First-principles data

InNiPd (P4/nmm, No. 129) by DFT (PBEsol) -> average DOS within approximately ±0.2 eV of the Fermi level 0.568 states/eV per atom, polarization-averaged intraband plasma energy 5.398 eV, intraband plasma frequency ωp (E ∥ ab) 5.232 eV, c-axis unscreened plasma energy 5.715 eV, direction-averaged ρλ 9.804 10⁻¹⁶ Ω m², product of resistivity and electron mean free path in the ab plane 10.27 10⁻¹⁶ Ω m²
ordered Hf0.5Ti0.5Se2 (P-4m2, No. 115) by DFT (PBE) (remark: without LO-TO splitting) -> highest-frequency Γ mode without LO–TO splitting 227 1/cm
Sn2AlCuO6 (R3, No. 146) by DFT (PBE) -> ΔHf -1.63 eV atom⁻¹
Al4TeSeS2 (P3m1, No. 156) by DFT (LDA) -> ΔHf -0.68 eV atom⁻¹
ice VIII (H2O), sheared by +5.4% between the [110] and [001] axes by HSE06@PBE -> theoretical smallest valence-to-conduction band gap at the same k-point 7.528 eV [experiment: unstrained H2O (ice, P63/mmc): optical gap = 7.4 eV (ultraviolet absorption edge)]
PbFCl-type ZrOS, under uniaxial strain of +1% in the [110] direction by DFT (PBEsol) -> lowest optical phonon frequency at Γ (imaginary shown as negative) 167.2 1/cm
Al2NiCo (P4/mmm, No. 123), (110) biaxial strain, ε∥ = -3.6%, ε⊥ = 0 by LAK -> average DOS within approximately ±0.2 eV of the Fermi level 0.253 states/eV per atom, Fermi-surface average of vF 7.382 10⁵ m/s, electron spin polarization in an energy window around EF 23.93 %, maximum spin magnetic moment on a single atom 1.048 μ_B
Bi2O2Se (R-3m, No. 166) by PBE+D3(BJ) -> ΔHf -0.81 eV atom⁻¹ [experiment: Bi2O2Se (I4/mmm): formation enthalpy = -437.7 kJ/mol (298 K, temperature dependence of measured decomposition pressure)]
GeSi2O6 (C222), +1.6% uniaxial strain along [100], other dimensions held by DFT (PBE) (remark: doubtful) -> total energy per atom referenced to zero strain 1.949 meV per atom
LiGaSn2As4 (I-4), at 3 GPa by DFT (PBE) -> effective mass of electrons 0.05 mₑ
TiNiLa2O6 (P4/mmm, No. 123) by DFT (PBEsol) -> magnetization M 0.03 Bohr magnetons per atom
AlBAs2 (R3m), -1.5% uniaxial strain along [0001] by DFT (LDA) -> theoretical smallest valence-to-conduction band gap at the same k-point 0.635 eV
IrPtGe (F-43m, No. 216) by r2SCAN+rVV10 (remark: doubtful: it includes the strain energy of another functional's geometry) -> ΔHf -0.29 eV atom⁻¹
PbTlI3 (Pm-3m, No. 221) by PBE0 -> theoretical smallest valence-to-conduction band gap at the same k-point 2.629 eV [experiment: PbTlI3 (Cmcm): band gap = 2.3 eV]
VAu4O4 (I-42m, No. 121) by PET-OMat-S (machine-learned potential) -> bulk modulus K 93 GPa
AlGaIn2Sb4 (Pm, No. 6) by PET-OMat-S (machine-learned potential) -> bulk modulus K 41 GPa
MgGeN2 (P2_1/c, No. 14) by hybrid DFT (HSE06) -> theoretical smallest valence-to-conduction band gap at the same k-point 3.732 eV [experiment: MgGeN2 (Pna21): band gap = 4.28 eV (film, optical transmittance)]
B1 RbCl by DFT (PBE) -> theoretical smallest valence-to-conduction band gap at the same k-point 4.864 eV [experiment: band gap = 8.29 eV]
cubic SrCl2 by DFT (PBE) -> static relative permittivity 8.5 [experiment: static permittivity = 9.19 (298 K)]
In2Si2O7 (C2/m, No. 12) by DFT (PBEsol) -> smallest first-neighbour distance of silicon 1.620 Å, maximum distance from Si to its first-shell neighbors 1.646 Å
ordered Sn0.1Ge0.1Si0.8 (R3m, No. 160), ε_biax = +0.75% in the (0001) plane by PET-OMAD-S (machine-learned potential) -> mean atomic volume 21.7 Å^3/atom
TiZr2HfSi4 (Pmm2, No. 25) by DFT (r2SCAN) -> length of lattice vector a 3.770 Å, cell parameter along the b axis 7.574 Å, unit-cell edge length c 4.831 Å, mass density 6.273 g/cm^3, average nearest-neighbour interatomic distance 2.666 Å, smallest first-neighbour distance of hafnium 2.761 Å
SnGeSe2, sheet, +3.6% biaxial strain in its plane by rev-vdW-DF2 -> hole eff. mass (directional harmonic avg.) 0.462 mₑ, total energy per atom referenced to zero strain 15.28 meV per atom, mean in-plane 2D stress (positive = tensile) 2.710 N/m
GaInN2 (P-4m2) by PET-OMAD-S (machine-learned potential) -> mean atomic volume 13.3 Å^3/atom
kappa-phase W4Hf9S, ε_biax = +1% in the (0001) plane by DFT (PBEsol) -> out-of-plane strain normal to (0001) -0.821 %
YTaO4 (P-4m2), at 6 GPa by GW (G0W0 from PBE) -> theoretical smallest valence-to-conduction band gap at the same k-point 4.138 eV [experiment: YTaO4 (C2/c) at ambient pressure: band gap = 5.0 eV (transmittance)]
ordered TiGe0.5Si1.5 (C222, No. 21), under uniaxial strain of -0.75% in the [001] direction by PET-OMAD-S (machine-learned potential) -> mean atomic volume 14.2 Å^3/atom
AlIn2LuO6 (R3, No. 146) by DFT (PBEsol) (remark: doubtful) -> hole eff. mass (directional harmonic avg.) 2.749 mₑ
HoDy2Ni (Pnma) by DFT (PBE) -> length of lattice vector a 6.821 Å, cell parameter along the b axis 9.545 Å, unit-cell edge length c 6.285 Å
Fe4DyLu (F-43m, No. 216), ε_biax = +2.4% in the (001) plane by DFT (PBEsol) -> average DOS within approximately ±0.2 eV of the Fermi level 2.086 states/eV per atom, electron spin polarization in an energy window around EF 55.19 %, maximum spin magnetic moment on a single atom 5.015 μ_B, total energy per atom referenced to zero strain 8.364 meV per atom, half-trace of the in-plane stress tensor (compression negative) 3.713 GPa
ordered Ta0.5Nb0.5Co2 (F-43m, No. 216), ferromagnetic (001) planes stacked antiferromagnetically by DFT (PBEsol) -> mass density 11.58 g/cm^3, average nearest-neighbour interatomic distance 2.478 Å
FeCsBr4 (P4/mmm, No. 123), constrained to the RbFeBr4 lattice by DFT (r2SCAN) -> maximum spin magnetic moment on a single atom 3.783 μ_B